DFT results

With derived from r²SCAN, and from the RPA on the lowest face (on RPBE's orbitals, with r²SCAN's relaxation), we obtain for YLiB (space group #63) a ratio of shear modulus times atomic spacing to surface energy by the RPA of 10.8.
With r²SCAN, we obtain for the (201) surface of TaNb6In (space group Pm-3) a surface energy of 2.4 J/m².
With r²SCAN+rVV10, we obtain for BiAlB2O6 (space group #5) a bulk modulus of 33 GPa.
With r²SCAN+rVV10, we obtain for a trigonal Cs3Sb2Cl9(10-10) slab (space group #164) a surface energy of 0.2 J/m².
With PBEsol, we obtain for ζ-Sn3Cu10 (space group #176) a volume of 14 Å³ per atom. When it is measured, the volume is 14.02 Å³/atom (diffraction).
With PBEsol, we obtain for ZrB12 (space group #225) a density of 3.67 g/cm³, an energy above competing phases of 21 meV/atom and a states at Fermi level of 0.10 per eV per atom. As measured, it has a density of 3.611 g/cm³ (UB12 type, powder, X-ray density).
Calculations on a Zn4NiZr(001) slab (space group #51) with r²SCAN yield an adsorption energy of whole CO2 in r2SCAN of -1.87 eV.
With r²SCAN, we obtain for a Cu13Pd3(011) slab (space group #38) a surface energy of 1.8 J/m².
Calculations on AlCdSbS (space group #29) with r²SCAN+rVV10 yield a net magnetic moment of 0.0 μB per atom.
With RPBE, we obtain for an InCa3O(100) slab (space group #221) an adsorption energy of H by RPBE of -0.61 eV.
Calculations on K2ZnGeTe4 (space group I-42m) with QSGW yield a calculated band gap of 1.8 eV.
With r²SCAN, we obtain for Sc5C2Br9 (space group #2) a bulk modulus of 20 GPa.